GaAlSe2Te (space group R3m) by r2SCAN+D3(BJ) -> electron effective mass 0.14 m_e
TaCsAs2O8 (space group C2/m), ε_biax = +0.5% in the (010) plane by DFT-HSE06 -> electron effective mass 1.06 m_e
V3PdN (space group Pm-3m) by BEEF-vdW -> volume 12 Å³/atom
TiCu2N2 (space group P-3m1) by DFT-PBEsol -> elastic constant C33 235.2 GPa, elastic constant C44 89.47 GPa, Poisson's ratio (Hill average) 0.291, longitudinal speed of sound in a polycrystal 6.933 km/s, transverse speed of sound in a polycrystal 3.762 km/s, elastic Debye temperature 582.0 K
Hf4Ru5Zn (space group P4/mmm), at 15 GPa by HSE03+SOC -> theoretical band gap 0.0 eV
urea (CH4N2O), under 2 GPa pressure by HISS -> theoretical band gap 7.6 eV [measured: CH4N2O (P-421m) at ambient pressure: optical gap = 6.18 eV (optical data)]
MnMg2Se3 (space group Imm2), parallel spins by DFT-PBEsol -> magnetic moment 0.8 μB/atom
Pt9Co2Mn (space group P4/mmm) by TM -> magnetic moment 0.8 μB/atom
Ag3YGa2Se6 (space group I-4) by DFT-HSE06 -> density 5.267 g/cm³, mean distance to the nearest neighbour 2.511 Å, lattice constant a 6.051 Å, lattice constant c 35.33 Å, mean distance from the Y site to its 4 nearest neighbours 2.730 Å
Ru2LaSrGe2 (space group P4mm) by r2SCAN+SOC -> density of states within about 0.2 eV of the Fermi level 0.694 states/eV per atom
C7H7NO2Se4 (space group P2_1/c) by r2SCAN+D3(BJ) -> theoretical smallest direct gap 1.582 eV
In3Au3Ag3Cu (space group P3m1) by v2-sregTM -> density of states within about 0.2 eV of the Fermi level 0.350 states/eV per atom
Lu2AsTe (space group P-6m2) by HISS+SOC -> density of states within about 0.4 eV of the Fermi level 0.333 states/eV per atom
delta-vanadium(III) nitride, under 8 GPa pressure by DFT (LDA) -> volume 8 Å³/atom [measured: VN (Fm-3m) at ambient pressure: volume = 8.77 Å³/atom (diffraction)]
GaFeMn2N (space group P4/mmm) by TPSS -> density of states within about 0.2 eV of the Fermi level 0.911 states/eV per atom, spin polarisation near the Fermi level -51.93 %, largest spin moment on one atom 2.954 μB
Ga5RuU (space group P4/mmm), [110], [001] shear strain component = +2.4% by DFT-r2SCAN (remark: not the ground state) -> density of states within about 0.2 eV of the Fermi level 0.500 states/eV per atom, spin polarisation near the Fermi level 22.99 %, largest spin moment on one atom 2.188 μB
V2Mn3CoSn2 (space group R3m) by DFT-r2SCAN -> formation energy 0.1 eV/atom
Al3CuRu2 (space group P4/mmm) by SCAN (remark: doubtful: it includes the strain energy of another functional's geometry) -> formation energy -0.8 eV/atom
NaCuMnSe2 (space group Cm), +1.6% biaxial strain in the (001) plane by DFT-r2SCAN -> volume 21 Å³/atom
carbon diselenide (CSe2) (space group Cmce) by rVV10 -> theoretical band gap 1.6 eV
AlCr2ScO6 (space group R3), uniaxial [0001] strain of +0.8% by DFT-PBEsol -> lattice constant a 4.989 Å, lattice constant c 13.65 Å, density 4.603 g/cm³, mean distance to the nearest neighbour 1.937 Å, shortest distance from Sc to its first shell of neighbours 2.026 Å, longest distance from Sc to its first shell of neighbours 2.191 Å
Zn2PdMg4 (space group R-3m) by PET-OMat-S (machine-learned potential) -> shear modulus (Hill average) 24.37 GPa, Young's modulus (Hill average) 63.08 GPa, elastic constant C11 91.08 GPa, elastic constant C12 47.37 GPa, elastic constant C13 22.28 GPa, elastic constant C33 95.62 GPa
Mg2TiO4 (space group Imma) by rigid-ion Morse (force field) -> volume 11 Å³/atom
AlAsSiS (space group P3m1) by DFT (LDA) -> onset of strong absorption (10 per μm) 2.439 eV, reflectance at 589 nm 32.22 %, refractive index at 589 nm 3.610, extinction coefficient at 589 nm 0.227, refractive index at 193 nm 1.606, extinction coefficient at 193 nm 3.057
LuInCl2Br4 (space group C2) by r2SCAN+D3(BJ) -> hole mass (harmonic mean over directions) 1.427 m_e
RuNi2Pt12 (space group I4/m) by BEEF-vdW -> density of states within about 0.4 eV of the Fermi level 1.461 states/eV per atom, spin polarisation near the Fermi level -11.88 %, largest spin moment on one atom 0.679 μB
CoNi4Pt5 (space group P4/mmm) by DFT-PBEsol -> volume 13 Å³/atom
NaAg3C4N4S4 (space group P1) by DFT-r2SCAN (remark: doubtful: it includes the strain energy of another functional's geometry) -> formation energy 0.0 eV/atom
Al3NiCuIrY3 (space group P-62c) by SevenNet-0 (machine-learned potential) -> volume 19 Å³/atom
TiWIr6 (space group P-6m2) by SevenNet-0 (machine-learned potential) -> volume 15 Å³/atom
CSi5 (space group R32), ε_biax = +0.5% in the (0001) plane by DFT-r2SCAN -> volume 16 Å³/atom
Nb2W2CN (space group P3m1) by DFT-PBEsol -> density of states within about 0.2 eV of the Fermi level 0.466 states/eV per atom